Simulation summary

TiSrN2 [No. 129] was studied in strained cells' stresses (r2SCAN), where its longitudinal modulus, as AMSET was given it equals 206 GPa.
SnMgAg2Te4 [No. 121] was studied in Boltzmann equation in r2SCAN+rVV10, where its share of the lattice thermal conductivity that is tunnelling between modes at 300 K by the Boltzmann equation in r2SCAN equals 9.31 %, its ratio of the lattice thermal conductivity in r2SCAN with dispersion forces at 300 K in the best direction to that in the worst equals 1.28, its lattice thermal conductivity in r2SCAN with dispersion forces at 300 K in the worst direction equals 0.84 W/(m K), its mean width of the phonons, as a share of their frequency, in r2SCAN with dispersion forces at 300 K equals 5.1 % and its mean lattice thermal conductivity at 300 K by the Boltzmann equation in r2SCAN equals 0.99 W/(m K).
Within r2SCAN+rVV10, Ti4YCa3O12 [No. 6] (remark: the magnetic order is undecided) is found to have a largest atomic moment of 0.17 μB, a magnetisation of 0.05 T, a size of the spin polarisation at Fermi level of 49 % and a lead of parallel spins over the best other order of 0.0 meV per magnetic atom.
Co5Ba5O14 (10-10) [No. 164] was studied in r²SCAN, where its surface energy equals 0.84 J/m2.
ZnHg2Te3 (22-1) [No. 9] was studied in r2SCAN+rVV10, where its surface energy equals 0.36 J/m2.
Within r²SCAN, InNb6Sb (100) [No. 200] is found to have a surface energy of 2.07 J/m2.
Within r2SCAN+rVV10, RuBiTe [No. 14] is found to have a net moment of 0.00 μB/atom.
Within r2SCAN+rVV10, Cs3Te2Se2 [No. 2] is found to have an energy of formation of -0.95 eV/atom.
Within r2SCAN, with independent particles, Nb2TaC3 [No. 12] is found to have a film's extinction coefficient k at 365 nm of 1.47 and a film's refractive index n at 365 nm of 3.15.
In the lab, MoMgO4 (C2/m) shows an optical gap of 4.97 eV (the energy at which the edge's Urbach tails converge, from 100 to 500 K, by optical absorption, on a single crystal). beta-MoMgO4 was studied in r2SCAN0, where its calculated least direct gap equals 6.52 eV, its density equals 3.88 g/cm³ and its energy above competing phases equals -45 meV/atom.
Sr3Ge2N2 (100) [No. 11] was studied in r²SCAN, where its work function equals 3.03 eV.
VP2O6 [No. 15] was studied in r2SCAN+U, where its calculated least direct gap equals 3.20 eV.
rocksalt MgS was studied in r²SCAN, where its shear modulus equals 58 GPa and its Young's modulus equals 139 GPa.
Rh4Mg3Sb [No. 166] was studied in r2SCAN, from the Fermi surface, where its mean plasma frequency equals 4.01 eV.
Fe2NiB [Pnma] was studied in r²SCAN, where its density equals 7.72 g/cm³, its energy above competing phases equals 73 meV/atom, its cohesive energy equals 5.18 eV/atom and its states at Fermi level equals 0.49 per eV per atom.
Na5Cu3HAs4O16 [No. 1] was studied in r2SCAN+U, where its net moment equals 0.00 μB/atom.